| formula | symmetry | system | theory | result | lab value |
|---|---|---|---|---|---|
| As4 Ga4 In1 N1 | Cm | - | r2SCAN | lattice constant a 12.87 Å; lattice constant b 3.915 Å; lattice constant c 9.615 Å; density 5.610 g/cm³; mean distance to the nearest neighbour 2.285 Å; β of the conventional cell 120.2 ° | - |
| Ba1 P10 Si7 | P1 | selenium-for-phosphorus substitution (site 4 of 10), x_Se = 10% | r2SCAN | lattice constant a 6.200 Å; lattice constant b 8.205 Å; lattice constant c 8.181 Å; mean distance from the doped site to its 3 nearest neighbours 2.399 Å; change in volume per atom 0.215 % | - |
| MgAg2In | Fm-3m | - | r2SCAN | lattice constant a 6.690 Å | - |
| Ag2 S1 Te2 | C2/m | - | r2SCAN | lattice constant a 17.34 Å; lattice constant b 4.326 Å; lattice constant c 7.287 Å; density 6.113 g/cm³; mean distance to the nearest neighbour 2.562 Å; β of the conventional cell 90.92 ° | - |
| Pt3 S2 Se2 Te2 | C2/m | - | PBEsol | lattice constant a 12.29 Å; lattice constant b 3.767 Å; lattice constant c 8.694 Å; density 8.915 g/cm³; mean distance to the nearest neighbour 2.466 Å; β of the conventional cell 100.4 ° | - |
| Pb4SnSe5 | C2/m | - | r2SCAN | lattice constant a 7.529 Å; lattice constant b 4.347 Å; lattice constant c 17.93 Å | - |
| ordered In0.25Ga0.75Se | P6_3mc | cadmium-for-gallium substitution (site 3 of 3), site fraction 1/18 | r2SCAN+D3(BJ) | lattice constant a 3.842 Å; lattice constant c 32.28 Å; mean distance from the doped site to its 4 nearest neighbours 2.607 Å; change in volume per atom 0.230 % | - |
| Cu8 Pt2 Rh1 | C2/m | - | r2SCAN | lattice constant a 13.17 Å; lattice constant b 3.747 Å; lattice constant c 5.761 Å | - |
| Pt1 Ru1 | R-3m | - | PBEsol | lattice constant a 2.716 Å; lattice constant c 13.29 Å | - |
| 4H-SiC | P63mc | Zn substituting for Si (site 2 of 2), 1 in 16 | r2SCAN | lattice constant a 3.084 Å; lattice constant c 10.16 Å; mean distance from the doped site to its 4 nearest neighbours 2.039 Å; change in volume per atom 1.304 % | - |
| Co2 Mn1 Ta1 | Fm-3m | vanadium-for-manganese substitution, site fraction 1/8 | r2SCAN | lattice constant a 5.954 Å; mean distance from the doped site to its 8 nearest neighbours 2.584 Å; change in volume per atom 0.220 % | - |
| Cu3 Fr1 Na2 P2 | R-3m | - | r2SCAN | lattice constant a 5.209 Å; lattice constant c 24.15 Å | - |
| As2 Au5 Sn1 | Immm | - | PBEsol | lattice constant a 3.977 Å; lattice constant b 5.580 Å; lattice constant c 14.01 Å; density 13.39 g/cm³; mean distance to the nearest neighbour 2.679 Å; mean distance from Au to its 9 nearest neighbours 2.868 Å | - |
| Ni2 Sn1 Zr2 | P4_2/mnm | - | r2SCAN | lattice constant a 7.065 Å; lattice constant c 6.825 Å; density 8.161 g/cm³; mean distance to the nearest neighbour 2.623 Å; shortest distance between two atoms 2.515 Å | a = 7.032, c = 6.801 Å (single crystal, single-crystal X-ray diffraction) |
| Co5Pt2Pd | I4/mmm | Ga substituting for Co (next to 8 Co and 4 Pt), 1 in 20 | r2SCAN | lattice constant a 5.252 Å; lattice constant c 7.439 Å; mean distance from the doped site to its 12 nearest neighbours 2.690 Å; change in volume per atom -0.191 % | - |
| B3 N2 P1 | C222 | carbon-for-nitrogen substitution (site 3 of 3), site fraction 1/8 | r2SCAN | lattice constant a 3.939 Å; lattice constant b 11.79 Å; lattice constant c 4.020 Å; mean distance from the doped site to its 4 nearest neighbours 1.660 Å; change in volume per atom 0.405 % | - |